The (110) surface of zinc-blende ZnS (F-43m) (7.6 Å film) was studied in HSE06@PBE, where its electron affinity equals 3.26 eV. In experiments on the (110) surface of ZnS (F-43m), the electron affinity is 3.8 eV ((110) face, photoemission ionisation energy minus band gap).

Within r²SCAN, ordered Sc0.6Al0.4N(010) surface (Immm, No. 71) (6.6 Å slab) is found to have an electron affinity of 2.68 eV.

Within DFT-LDA, AlInO3(10-10) surface (P63/mmc, No. 194) (11.3 Å slab) is found to have an electron affinity of 4.70 eV.

Within HSE06@PBE, niobia(010) surface (Pmmn, No. 59) (6.4 Å slab) is found to have an electron affinity of 3.17 eV. Measurements on Nb2O5 (phase not stated) find an electron affinity of 4.25 eV.